Calculations on cubic perovskite CaTiO3 with PBE yield an average electron effective mass of 0.55 m_e.
Calculations on GeSn5N8 (I-4) with LDA yield a lowest Γ-point phonon frequency excluding acoustic modes (imaginary reported as negative) of 77.57 cm⁻¹.
With LDA, we obtain for Co3CdN (Pm-3m) (NSP calculation) (remark: doubtful: it includes the strain energy of another functional's geometry) an energy relative to the ferromagnetically initialized state of -6.11 meV per Co atom.
With PET-OMat-S (machine-learned potential), we obtain for orthorhombic CrB (-1% uniaxial deformation along [010]) an elastic strain energy of 1.485 meV per atom and an axial stress under uniaxial loading (tensile positive) of -5.600 GPa.
With PBEsol, we obtain for CaCd2P2 (P-3m1) (+0.8% uniaxial deformation along [11-20]) (remark: doubtful) a ⟨ε∞⟩ of 12.22 and a directionally averaged long-wavelength refractive index of 3.496.
When unstrained SiC (8-layer polytype, P63mc) is measured, the volume is 10.34 Å³/atom (diffraction). Calculations on 8H-SiC (P63mc) (+1.6% biaxial strain in the (0001) plane) with Tersoff (force field) yield a mean atomic volume of 10.1 A^3/atom.
With PBE, we obtain for In2PtBi2 (C2/c) ((001) biaxial strain, ε = +3.6%) a maximum first-shell Bi–neighbour separation r_max of 2.987 angstrom and a strain component in the direction normal to (001) of -4.661 %.
With PET-OMAD-S (machine-learned potential), we obtain for Hf2TaNbC4 (Imm2) a mean atomic volume of 11.5 A^3/atom.